Computed values

NbSn₂Te₂ in #139 was studied in r²SCAN+D3(BJ), where its volume equals 25 Å³ per atom.
In₂Te₅ in #87 was studied in GGA-PBEsol, where its volume equals 33 Å³ per atom. Measurements on In2Te5 (C2/c) find a volume of 35.19 Å³/atom (diffraction).
HfK₂Cl₂I₄ in #12 (+2.4% uniaxial strain along [001]) was studied in GGA-PBEsol, where its volume equals 36 Å³ per atom.
Within PET-OMAD-S (machine-learned potential), full-Heusler SnPd₂Sc is found to have a volume of 17 Å³ per atom. In the lab, SnPd2Sc (Fm-3m) shows a volume of 17.19 Å³/atom (diffraction).
Within PET-OMAD-S+D3(BJ) (machine-learned potential), Ga₂SeS in #160 (+1% biaxial strain in the (0001) plane) is found to have a volume of 22 Å³ per atom.
Al₃NiCo₂ in #12 was studied in GGA-PBEsol, where its volume equals 12 Å³ per atom.
Ag₂BeI₄ in #121 was studied in vdW-DF3-opt2, where its volume equals 34 Å³ per atom.
IrZnCuGa in F-43m was studied in GGA-PBEsol, where its volume equals 13 Å³ per atom.
Within SevenNet-0 (machine-learned potential), VB₂ in #166 (+0.8% uniaxial strain along [0001]) is found to have a volume of 9 Å³ per atom. In the lab, unstrained VB2 (P6/mmm) shows a volume of 7.82 Å³/atom (diffraction).
AgRh₂Ca₂ in #12 was studied in GGA-PBEsol, where its volume equals 21 Å³ per atom.
Na3Nb2BiO9 in P-3m1 was studied in optB88-vdW, where its volume equals 13 Å³ per atom.
TlInPBi in #9 was studied in DFT-LDA, where its volume equals 31 Å³ per atom.